When trigonal indium gallium aluminum nitride (InGaAlN$_3$) (P3m1) is calculated with PBE+D3(BJ), the computed max. energy gap near E$_F$ is 0.859 eV and the computed E$_{LUMO}$ − E$_{HOMO}$ is 0.859 eV.

When tetragonal hafnium zirconium oxide (HfZrO$_4$) (I4$_1$/a) is calculated with LDA, the computed max. energy gap near E$_F$ is 4.191 eV and the computed E$_{LUMO}$ − E$_{HOMO}$ is 4.191 eV.

We ran PBE0@PBE on a neutral Pd interstitial in trigonal LiPdO$_6$Cl (P312) (27-atom cell) and found that its computed max. energy gap near E$_F$ is 2.334 eV and its computed E$_{LUMO}$ − E$_{HOMO}$ is 2.334 eV.

We ran HSEsol on hexagonal LiIO$_3$ and found that its computed max. energy gap near E$_F$ is 4.925 eV and its computed E$_{LUMO}$ − E$_{HOMO}$ is 4.925 eV. When it is measured, the band gap is 4.0 eV (298 K).

When O-site N (site 1 of 3) in trigonal scandium lutetium aluminum oxide (ScLuAl$_2$O$_6$) (P$\bar{3}$m1) (1 in 18) is calculated with PBEsol, the computed max. energy gap near E$_F$ is 3.309 eV and the computed E$_{LUMO}$ − E$_{HOMO}$ is 0.000 eV.

We ran AM05 on orthorhombic magnesium zinc oxide (MgZnO$_2$) (Pmn2$_1$) and found that its computed max. energy gap near E$_F$ is 1.992 eV and its computed E$_{LUMO}$ − E$_{HOMO}$ is 1.992 eV. In the lab, Mg0.5Zn0.5O (alloy) shows a band gap of 4.5 eV (film, metastable solid solution).

When the neutral Sr vacancy in rhombohedral Sr$_2$BN$_2$Br (R$\bar{3}$m) (24-atom cell) is calculated with PBE, the computed max. energy gap near E$_F$ is 2.289 eV and the computed E$_{LUMO}$ − E$_{HOMO}$ is 0.551 eV.

We ran HSE06@PBE on Sb-site Mo in ilmenite KSbO$_3$ (1 in 8) and found that its computed max. energy gap near E$_F$ is 2.653 eV, its computed E$_{LUMO}$ − E$_{HOMO}$ is 1.405 eV, its total spin moment m$_s$ of the cell is 1 μ_B and its largest single-site spin moment (m$_{max}$) is 0.669 μ_B.

We ran HSE06@PBE on a neutral S-on-Ga antisite defect in a sheet of gallium sulfide (GaS) (36-atom cell) and found that its computed max. energy gap near E$_F$ is 1.741 eV, its computed E$_{LUMO}$ − E$_{HOMO}$ is 0.713 eV, its total spin moment m$_s$ of the cell is 1 μ_B and its largest single-site spin moment (m$_{max}$) is 0.260 μ_B.

We ran HSE06@PBE on a neutral Se vacancy (site 1 of 3) in As2Se3 (C2/m) (30-atom cell) and found that its computed max. energy gap near E$_F$ is 1.277 eV and its computed E$_{LUMO}$ − E$_{HOMO}$ is 1.277 eV. When undoped As2Se3 (P21/c) is measured, the band gap is 1.99 eV (single crystal, 10 K, electroabsorption).

When InGa5N6 (P3m1) is calculated with HSE06+D3(BJ), the computed max. energy gap near E$_F$ is 2.114 eV and the computed E$_{LUMO}$ − E$_{HOMO}$ is 2.114 eV.

We ran PBE on S-site Br (next to 3 Cd and 1 Zn) in trigonal cadmium zinc sulfide (CdZnS$_2$) (P3m1) (1 in 18) and found that its computed max. energy gap near E$_F$ is 1.572 eV and its computed E$_{LUMO}$ − E$_{HOMO}$ is 0.000 eV.

We ran LDA on tetragonal Mg$_3$Zn$_3$S$_2$Se$_4$ (P$\bar{4}$m2) and found that its computed max. energy gap near E$_F$ is 1.764 eV and its computed E$_{LUMO}$ − E$_{HOMO}$ is 1.764 eV.

When Cd-site Ag in orthorhombic CdZnSSe (Pmm2) (1 in 8) is calculated with PW91, the computed max. energy gap near E$_F$ is 0.861 eV and the computed E$_{LUMO}$ − E$_{HOMO}$ is 0.000 eV. Experimentally, Cd0.5Zn0.5S0.5Se0.5 (wurtzite, P63mc) has a band gap of 2.45 eV (film, 300 K, optical transmission).

We ran PBEsol on Cu-site Zn in orthorhombic cesium copper oxide (CsCuO$_2$) (Cmcm) (25% Zn) and found that its computed max. energy gap near E$_F$ is 0.988 eV and its computed E$_{LUMO}$ − E$_{HOMO}$ is 0.216 eV.

When the neutral N vacancy (site 6 of 6) in monoclinic gallium aluminum nitride (Ga$_5$AlN$_6$) (Cm) (24-atom cell) is calculated with PBE+D3(BJ), the computed max. energy gap near E$_F$ is 1.964 eV and the computed E$_{LUMO}$ − E$_{HOMO}$ is 0.000 eV.